Computed values

## hexagonal SrO [P6_3/mmc], under biaxial strain of -1% in the (11-20) plane
LDA results
average volume per atom: 16 Å^3/atom
experimental value: unstrained SrO (Fm-3m): volume 17.01 Å³/atom (diffraction)

## monoclinic Ir2Co8NiPt [C2]
PET-OMat-S (machine-learned potential) results
average volume per atom: 12 Å^3/atom

## tetragonal Ca2Au5Al2 [P4/mmm], under biaxial strain of -0.5% in the (100) plane
GGA-PBEsol results
average volume per atom: 20 Å^3/atom

## BaCaPb4 [Pnma], +1.5% biaxial strain in the (010) plane
GGA-PBEsol results
average volume per atom: 33 Å^3/atom

## MnAl12 [Im-3]
MACE-MPA-0 (machine-learned potential) results
average volume per atom: 16 Å^3/atom

## rhombohedral Mg3GeZn3O7 [R3m]
r²SCAN results
average volume per atom: 12 Å^3/atom

## tetragonal NaCu2VTe4 [P-42m]
SCAN results
average volume per atom: 32 Å^3/atom

## tetragonal YSc2Pd3 [P4/mmm]
GGA-PBEsol results
average volume per atom: 18 Å^3/atom

## tetragonal UCoGa5 [P4/mmm], under biaxial strain of +1.5% in the (001) plane
LDA results
average volume per atom: 16 Å^3/atom
experimental value: unstrained UCoGa5 (P4/mmm): volume 17.21 Å³/atom (diffraction)

## trigonal Ti3MoRh2 [P-3m1]
MACE-MPA-0 (machine-learned potential) results
average volume per atom: 15 Å^3/atom

## hexagonal La6InGa [P-6m2]
PET-MAD-S 1.6 (machine-learned potential) results
average volume per atom: 31 Å^3/atom

## monoclinic Au3InSbBi [P2_1/m]
GGA-PBEsol results
average volume per atom: 23 Å^3/atom

## Ti5WCo4 [P4/mmm], at 10 GPa
PET-OMat-S (machine-learned potential) results
average volume per atom: 13 Å^3/atom

## tetragonal Mn2PtNiN [P4/mmm], at 10 GPa
HSE results
average volume per atom: 12 Å^3/atom

## trigonal Mg5HgSe3Te3 [P3m1]
GGA-PBEsol results
average volume per atom: 30 Å^3/atom

## monoclinic Mg2HgZnSe3S [Cm], at 4.5 GPa
GGA-PBEsol results
average volume per atom: 23 Å^3/atom